Simulation summary

compound & symmetry & system & theory & remark & result & observed \\
\hline
Zr3NbC4 & R-3m & biaxially strained by -1% in the (0001) plane & r2SCAN & - & volume per atom 12.4 Å³ per atom & - \\
PbAsO3 & Fm-3m & at 2 GPa & PBEsol & - & softest optical mode frequency at q = 0 (negative if unstable) -142.4 1/cm & - \\
stannite copper cadmium tin selenide & I-42m & uniaxial strain ε = +3% along [110] & r2SCAN+D3(BJ) & - & calculated energy gap 0.00 eV & unstrained Cu2CdSnSe4 (I-42m): band gap 0.98 eV \\
Ti4Ni3P8 & P-4m2 & biaxially strained by -1.6% in the (001) plane & PBE & - & strain along the (001) plane normal 1.599 % & - \\
InGaN2 & R3m & - & revPBE & doubtful: it includes the strain energy of another functional's geometry & ΔEf 0.04 eV/atom & - \\
Ga2AlN2P & P3m1 & -1.5% biaxial strain in the (0001) plane & r2SCAN & - & volume per atom 13.4 Å³ per atom & - \\
LiFeN & P6_3mc & uniaxial strain ε = -1.5% along [0001] & rSCAN & - & calculated lowest direct bandgap 0.771 eV & - \\
Ba2TiSnO6 & P4/mmm & uniaxial strain ε = +1.5% along [100] & PBEsol & - & strain energy per atom 2.069 meV per atom; σ (uniaxial, tension positive) 3.422 GPa & - \\
Hf3Co4Ni2Si6 & Fmmm & - & r2SCAN & doubtful: it includes the strain energy of another functional's geometry & total energy with respect to the F222-ordered phase -11.52 meV per atom & - \\
LiAuTaCl6 & R3 & at 1 GPa & rev-vdW-DF2 & - & volume change -4.351 % & - \\
rhombohedral barium titanate & - & biaxially strained by +1.5% in the (0001) plane & PBEsol & without LO-TO splitting & highest-frequency Γ mode without LO–TO splitting 512 1/cm & unstrained BaTiO3 (R3m): highest zone-centre phonon 522 cm⁻¹ (single crystal, Raman scattering) \\
TiSSe & - & nanosheet, uniaxially strained in-plane by -1.5%, normal to a shortest lattice vector & PBEsol & - & D(E) averaged from about 0.2 eV below to about 0.2 eV above EF 0.281 states/eV per atom; strain energy per atom 1.571 meV per atom; uniaxial membrane stress (negative in compression) -0.949 N/m & - \\
CoNiGeSi & P2_1 & (001)-plane biaxial strain: +2%, cell clamped out of plane & rev-vdW-DF2 & - & calculated energy gap 0.00 eV & - \\
ScBi2FeO6 & R3 & biaxially strained by +2.25% in the (0001) plane & PBEsol+U & not the ground state & magnetic moment 0.50 μ_B/atom & - \\
Ta2Se8I & I422 & biaxially strained by -1.6% in the (001) plane & PBE & - & strain energy per atom 2.506 meV per atom; mean in-plane stress (negative in compression) -0.701 GPa & - \\
Mg3AlGaO6 & R3m & - & PBEsol & - & CBM effective mass 0.33 m0 & - \\
strontium aluminum tantalate & C2/m & - & PBE & - & volume per atom 12.2 Å³ per atom & - \\
SbFeO2F2 & C2/c & biaxially strained by +2% in the (100) plane & r2SCAN & - & magnetic moment 0.00 μ_B/atom & - \\
PtIrAlAs & Pmn21 & - & MACE-MPA-0 (machine-learned potential) & without LO-TO splitting & highest-frequency Γ mode without LO–TO splitting 301 1/cm & - \\
Ti4Pt3NiSi8 & Pm & uniaxial strain ε = +2% along [001] & PBE & - & D(E) averaged from about 0.4 eV below to about 0.4 eV above EF 0.590 states/eV per atom; strain energy per atom 2.306 meV per atom; σ (uniaxial, tension positive) 2.194 GPa & - \\
CdZnSeTe & P3m1 & - & PBEsol & - & calculated energy gap 0.66 eV & - \\
TiMo2SnS8 & C2/m & - & PBEsol & - & ΔEf -0.74 eV/atom & - \\
PdNiGe2 & P2_1/m & -2.25% strain along [010], no Poisson relaxation & PBEsol & - & ⟨dNN⟩ 2.375 Å; shortest Pd–X distance (X in the first shell) 2.480 Å; first-shell Pd bond distance (max.) 2.876 Å & - \\
IrCo & R-3m & - & AM05 & not the ground state & D(E) averaged from about 0.2 eV below to about 0.2 eV above EF 1.380 states/eV per atom; average band velocity magnitude at EF 3.987 10⁵ m/s; spin polarization near EF -5.21 %; largest local spin magnetic moment μ_spin 1.297 μB & - \\
CdHgZnS3 & Imm2 & - & Stillinger-Weber (force field) & - & Hill shear modulus 28.12 GPa; Young's modulus E in the Hill approximation 74.62 GPa; polycrystalline Poisson's ratio ν (Hill average) 0.327; polycrystalline longitudinal sound velocity 4.384 km s⁻¹; polycrystalline shear wave velocity 2.224 km s⁻¹; elastic Debye temperature θD 260.6 K & - \\
AuYO2 & P4mm & - & LDA & - & average band velocity magnitude at EF 2.357 10⁵ m/s & - \\
manganese distannide & I4/mcm & uniaxial strain ε = +0.5% along [100] & PET-OMat-S (machine-learned potential) & - & volume per atom 19.4 Å³ per atom & unstrained MnSn2 (I4/mcm): volume 19.94 Å³/atom (157 K, diffraction) \\
H2PbFe2As2O10 & C2/m & - & WC & - & calculated energy gap 0.00 eV & - \\
magnesium phosphide & Pn-3m & - & PBEsol & - & softest optical mode frequency at q = 0 (negative if unstable) -40.63 1/cm; birefringence (ne − no) 0.000 & - \\
Sb8Se3S & P3m1 & cell parameters taken from Bi8Se3S & PBE+D3(BJ) & - & calculated energy gap 0.00 eV & - \\
BaLu2Ni2O7 & C2/m & - & r2SCAN & - & largest local spin magnetic moment μ_spin 1.070 μB & - \\
BiGe2GaSe5 & P3m1 & - & rVV10 & - & volume per atom 25.1 Å³ per atom & - \\